DFT results

1. Si4HBr in P2/m: r2SCAN+D4 net magnetic moment μ 0.00 μ_B/atom
2. Mn2OSe in I-42d: BEEF-vdW ΔEf -1.08 eV/atom
3. Li2Fe(SO4)2 in C2: r2SCAN meta-GGA mass per unit volume 3.04 g/cm³, E_coh 4.52 eV/atom
4. CaInGe in P6_3/mmc: r2SCAN meta-GGA ΔEf -0.53 eV/atom
5. santite (KB5O6(OH)4·2H2O): r2SCAN+rVV10 volume 10.3 A^3/atom
6. AgFeCrS3 in Cm: r2SCAN+rVV10 mass per unit volume 4.74 g/cm³, ΔE vs. competing phases 63 meV per atom, E_coh 4.14 eV/atom
7. LaZrGe in I4/mmm, without spin polarization: r2SCAN meta-GGA compression modulus 66 GPa
8. ScTiTaB6 in P-6m2: DFT (PBE) mass per unit volume 6.83 g/cm³, ΔE vs. competing phases -73 meV per atom, E_coh 7.06 eV/atom, total density of states (TDOS) at EF 0.11 per eV per atom
9. BaSnS2 in P2_1/c: the RPA on the volume (on PBEsol's orbitals) RPA equilibrium volume 28.81 A^3/atom [measured: volume 28.57 Å³/atom (diffraction)]
10. Y2Cu2BeSi3 in Amm2: r2SCAN meta-GGA net magnetic moment μ 0.00 μ_B/atom
11. BaFe2P2 in I4/mmm: r2SCAN meta-GGA net magnetic moment μ 0.00 μ_B/atom
12. Ca4NiO5 in C2/m: r2SCAN+U mass per unit volume 3.89 g/cm³, ΔE vs. competing phases 58 meV per atom
13. Al5MoN4 in P3m1, without spin polarization: r2SCAN meta-GGA volume 11.9 A^3/atom
14. BeP2O5F2 in Pbcm: r2SCAN+rVV10 volume 14.5 A^3/atom
15. alpha-plumbic oxide in Pbcn: r2SCAN meta-GGA volume 13.7 A^3/atom [measured: volume 13.49 Å³/atom (diffraction)]
16. MgMn2Ni2Ge2 in P-4m2: r2SCAN meta-GGA net magnetic moment μ 1.15 μ_B/atom